Crystal & Space group & System & experiment & Theory & Remark & Result \\
\hline
orthorhombic TiCuAl$_{2}$ & Imm2 & ε_[010] = +3%, uniaxial & - & GGA-PBE & doubtful & average Poisson strain -0.750 % \\
orthorhombic CaZn$_{4}$Cu & Cmmm & - & - & WC & - & electronic density of states near the Fermi level (within about 0.2 eV) 0.423 states/eV per atom \\
trigonal Mn$_{2}$AgF$_{6}$ & P321 & - & - & PBE+U & - & formation energy -2.46 eV atom⁻¹ \\
orthorhombic MnFe$_{2}$Pd & Pmmm & using the MnFe$_{2}$Ni cell parameters & - & PBE+D2 & doubtful & electronic density of states near the Fermi level (within about 0.2 eV) 0.908 states/eV per atom; mean magnitude of the group velocity on the Fermi surface 3.115 10⁵ m/s; spin polarization around the Fermi energy -2.72 %; largest atomic spin magnetic moment 2.100 μB \\
hexagonal gallium monotelluride & - & - & GaTe (P63/mmc): smallest direct gap = 1.45 eV (film, optical transmission) & PBE+D4 & - & theoretical band-gap energy 0.00 eV \\
rhombohedral strontium nitride fluoride & R-3m & - & - & optB88-vdW & - & elastic stiffness coefficient c$_{33}$ 93.09 GPa; elastic stiffness coefficient c$_{44}$ 35.59 GPa; isotropic Poisson ratio (VRH) 0.235; speed of sound (longitudinal, polycrystalline) 5.058 km/s; S-wave velocity of the polycrystalline material 2.978 km/s; Debye temperature from elastic wave velocities 368.8 K \\
trigonal GaAl$_{2}$PAs$_{2}$ & P3m1 & +1.5% isotropic strain within the (0001) plane & - & GFN1-xTB (tight binding) & - & volume per atom 22.5 A^3/atom \\
orthorhombic RuFe & Cmmm & - & - & PET-OMat-S (machine-learned potential) & - & volume per atom 13.2 A^3/atom \\